DFT results

formula  space group  case  functional  remark  result  expt.
HfO$_{8}$Ti$_{2}$V  No. 35  (100)-plane biaxial strain: +1%  PBE  -  maximum spin magnetic moment on a single atom 0.825 Bohr magnetons  -
C$_{4}$Ta$_{3}$V  No. 11  ε$_{biax}$ = +2% in the (001) plane, all other strains zero  LAK  -  average DOS within approximately ±0.4 eV of the Fermi level 0.370 states/eV per atom  -
ScInN2  Cm  -  PET-OMAD-S (machine-learned potential)  -  volume 14.7 Å³ per atom  -
C$_{2}$MgSc$_{2}$  No. 187  (0001)-plane biaxial strain: +0.5%  PBE  doubtful: the gap is so narrow that the bands may be crossed or inverted  theoretical minimum vertical band gap 0.167 eV  -
As$_{4}$CLa$_{4}$Ti  No. 187  -  PET-OMat-S (machine-learned potential)  -  C$_{44}$ 12.66 GPa; ν (Hill average) 0.395  -
PtCoSi4  R-3m  -  MACE-MPA-0 (machine-learned potential)  -  shear modulus (VRH average) 42.98 GPa; Young's modulus E in the Hill approximation 118.6 GPa; C$_{11}$ 215.8 GPa; C$_{12}$ 121.8 GPa; C$_{13}$ 141.6 GPa; C$_{33}$ 246.7 GPa  -
GaIn$_{2}$N$_{3}$  No. 156  -  PET-MAD-S 1.6 (machine-learned potential)  -  bulk modulus K 151 GPa  -
rock-salt NSc  -  -  PBE  -  volume 11.5 Å³ per atom  volume = 11.39 Å³/atom (diffraction)